Computed values

At the r²SCAN level, AlCu4 in P213 (at T = 600 K) (remark: metallic, and in good metals electrons carry most of the heat; by r2SCAN, their part is 43 W/(m K) at 300 K; the lattice part leaves out scattering by electrons, so may be too high) shows a lattice thermal conductivity (kL) of 1.1 W m-1 K-1, a lattice thermal conductivity without isotope scattering of 1.1 W m-1 K-1, a lattice thermal conductivity κL for 100 nm grains of 1.0 W m-1 K-1, a lattice contribution to the thermal diffusivity of 0.34 mm²/s, a constant-volume heat capacity of 3.33 MJ/(m³ K) and a specific-heat-weighted anharmonic phonon linewidth in percent of frequency of 5.3. At the r²SCAN level, zirconium titanate in P21212 shows a C44 of 75.1 GPa, a C55 of 83.4 GPa and a C66 of 114 GPa. At the r²SCAN level, SrCaZnP2 in Cmc21 shows an ωLO,max of 349 cm^-1. At the r²SCAN level, AgBaGe2Mg in I-4m2 shows a relative increase in electrical resistivity with temperature at room temperature of 0.36 % per K, a specific electrical resistance at 77 K of 3.2 μΩ·cm, a lowest 8 nm nanowire resistivity among the three axes at room temperature of 40 μΩ·cm, a current-weighted MFP at room temperature of 13 nm, a Drude momentum relaxation time at room temperature of 17 fs and an electronic thermal conductivity from the Wiedemann–Franz law at room temperature of 40 W m-1 K-1. According to r²SCAN, Ba2O6SnTi in Fm-3m has a frequency of the strongest IR mode of 243 cm^-1, an intensity of the strongest IR band of 8572 km/mol, a ΣI_IR of 12966 km/mol and an ωLO,max of 689 cm^-1. At the HSE06+SOC level, negative charge carriers (e⁻) in monoclinic germanium arsenide shows a thermoelectric power (TEP) at 900 K with doping of 1e+18 per cubic centimetre of -610 μV K⁻¹, a thermoelectric power (TEP) at 900 K with doping of 1e+19 per cubic centimetre of -470 μV K⁻¹, a thermoelectric power (TEP) at 900 K with doping of 1e+20 per cubic centimetre of -285 μV K⁻¹ and a thermoelectric power (TEP) at 900 K with doping of 1e+21 per cubic centimetre of -129 μV K⁻¹. According to HSE06+SOC, negative charge carriers (e⁻) in lutetium oxysulfide in P-3m1 has a largest ratio of power factor to scattering time at room temperature of 7.9 ×10¹⁰ W/(m K² s), a largest ratio of power factor to scattering time at 600 K of 25 ×10¹⁰ W/(m K² s) and a largest ratio of power factor to scattering time at 900 K of 48 ×10¹⁰ W/(m K² s). According to r²SCAN, HgMgS2 in Cm (at T = 300 K) has an a-axis lattice thermal conductivity of a single 100 nm grain of 0.76 W m-1 K-1, a κL along b in a single 100 nm grain of 2.0 W m-1 K-1 and a κL along c in a single 100 nm grain of 0.70 W m-1 K-1. At the r²SCAN level, Ti2VSi6 in C222 shows a ħω_ph at 50% of cumulative ρ(77 K) of 28 meV. At the HSE06+SOC level, SSb in P-3m1 shows an intrinsic Seebeck coefficient at room temperature with DOS scattering of -152 μV K⁻¹, an intrinsic Seebeck coefficient at 600 K with DOS scattering of -103 μV K⁻¹ and an intrinsic Seebeck coefficient at 900 K with DOS scattering of -77 μV K⁻¹. At the r²SCAN level, As2MgZn2 in P-3m1 shows an optical dielectric constant of 12.5, an ionic permittivity of 16.2, a refr. index of 3.54, a birefringence δ of 0.037, a sub-bandgap reflectance of 0.313 and an optical polarizability of 18.0 Å³ per formula unit. At the r2SCAN+SOC level, electrons in CaSn(BO3)2 in R-3 shows a largest ratio of power factor to scattering time at room temperature of 3.7 ×10¹⁰ W/(m K² s), a largest ratio of power factor to scattering time at 600 K of 10 ×10¹⁰ W/(m K² s) and a largest ratio of power factor to scattering time at 900 K of 19 ×10¹⁰ W/(m K² s). At the r²SCAN level, orthorhombic potassium sulphate shows an average self-force constant of K of 42 N/m, an average self-force constant of S of 1238 N/m and an average self-force constant of O of 345 N/m. At the r2SCAN+U level, HgO14P4V2 in P-1 shows a cell volume per atom of 12.4 Å³ per atom. Experiment gives HgO14P4V2 (P-1) a volume of 12.29 Å³/atom (diffraction). At the r2SCAN and r2SCAN+rVV10 level, scandium(III) telluride in C2/m shows an εs of 24.6. According to r2SCAN+U and HSE06, Mn4O8Sn in C2/m has an optical dielectric constant of 4.45, an ionic permittivity of 7.55, a refr. index of 2.11, a birefringence δ of 0.384, a sub-bandgap reflectance of 0.127 and an optical polarizability of 20.3 Å³ per formula unit.